First-principles data

When HfZrTiS6 (R3) is calculated with DFT (LDA) (remark: doubtful: it includes the strain energy of another functional's geometry), the energy of formation is -1.61 eV per atom. When A15 Cr3Pt (started as Pm-3n) is calculated with DFT (r2SCAN), the energy of formation is 0.22 eV per atom. When PbZnSeTe (P3m1) is calculated with PET-MAD-S 1.6 (machine-learned potential), the energy of formation is -0.50 eV per atom. We ran PET-OMat-S (machine-learned potential) on ZrNb4TaN6 (P3m1) and found that its energy of formation is -1.07 eV per atom. We ran DFT-PBEsol on BaCaZr2O6 (P4/mmm) and found that its energy of formation is -3.30 eV per atom. We ran DFT-PBEsol on Ca2HfSnO6 (P4/mmm) and found that its energy of formation is -2.78 eV per atom. When BaPtSb (P-6m2) is calculated with TPSS, the energy of formation is -0.92 eV per atom. When HfNbTe4 (P2/m) is calculated with DFT (r2SCAN) (remark: doubtful: it includes the strain energy of another functional's geometry), the energy of formation is -0.70 eV per atom. When Gd3Mn2Ge3 (Cmcm) is calculated with PBE+U, the energy of formation is -0.58 eV per atom. When ordered In0.25Ga0.75Sb (R3m) is calculated with DFT (r2SCAN), the energy of formation is -0.21 eV per atom. When Au3Ag3Sn2 (Pm) is calculated with DFT-PBEsol, the energy of formation is 0.05 eV per atom. We ran PET-OMAD-S (machine-learned potential) on CdHg3Se2Te2 (Pm) and found that its energy of formation is -0.23 eV per atom. When a sheet of BiIn3Se3Te3 is calculated with WC (remark: doubtful: it includes the strain energy of another functional's geometry), the energy of formation is -0.30 eV per atom. When HgSnS2 (P-6m2) is calculated with DFT-PBE (remark: doubtful: it includes the strain energy of another functional's geometry), the energy of formation is -0.13 eV per atom. When ScHf5 (P-62m) is calculated with SevenNet-0 (machine-learned potential), the energy of formation is 0.00 eV per atom. When Na2PbNP (P4/mmm) is calculated with RPBE+D3 (remark: doubtful: it includes the strain energy of another functional's geometry), the energy of formation is 0.33 eV per atom. We ran r²SCAN+rVV10 on BaAl2HfO6 (P4/mmm) (remark: doubtful: it includes the strain energy of another functional's geometry) and found that its energy of formation is -3.22 eV per atom. When Co3NiSiGe (Pm) is calculated with revPBE (remark: doubtful: it includes the strain energy of another functional's geometry), the energy of formation is -0.25 eV per atom. We ran RPBE on CoCu5 (P4/mmm) and found that its energy of formation is 0.07 eV per atom. When LuYAl2O6 (P4/mmm) is calculated with SevenNet-0 (machine-learned potential), the energy of formation is -3.20 eV per atom. When rhombohedral KNbO3 (R3m) (started as R3c) is calculated with DFT-PBEsol, the energy of formation is -2.60 eV per atom. Experimentally, KNbO3 (orthorhombic perovskite, Amm2) has a formation enthalpy of -1336 kJ/mol (powder, 298 K, oxide melt solution calorimetry with thermochemical cycle). When InB5N6 (P-6m2) is calculated with MACE-MPA-0 (machine-learned potential) (remark: doubtful: it includes the strain energy of another functional's geometry), the energy of formation is 0.52 eV per atom. We ran DFT-PBE on Ga5AlN3Sb3 (P3m1) and found that its energy of formation is -0.10 eV per atom. When Cd2Zr2P3Cl3 (C2/m) is calculated with PBE+D3(BJ), the energy of formation is -0.80 eV per atom. When Sc2GaAlN4 (C2/m) is calculated with DFT (LDA), the energy of formation is -1.65 eV per atom. When Ga5Al3S8 (P3m1) is calculated with DFT (LDA), the energy of formation is -0.82 eV per atom. When ScYN2 (P4/mmm) is calculated with RPBE, the energy of formation is -1.56 eV per atom. When Rb2K2Se3S3 (Cm) is calculated with PBE+D3(BJ), the energy of formation is -0.87 eV per atom. We ran DFT-PBE on Pb2HfTaO6 (Fm-3m) (remark: doubtful: it includes the strain energy of another functional's geometry) and found that its energy of formation is -2.26 eV per atom. When Rb2LiVS4 (Fddd) is calculated with DFT-PBEsol, the energy of formation is -1.19 eV per atom. We ran vdW-DF-cx on BiInO3 (C2/m) and found that its energy of formation is -1.41 eV per atom. We ran PET-OMAD-S+D3(BJ) (machine-learned potential) on InGaAl2Sb4 (P-4m2) and found that its energy of formation is -0.02 eV per atom.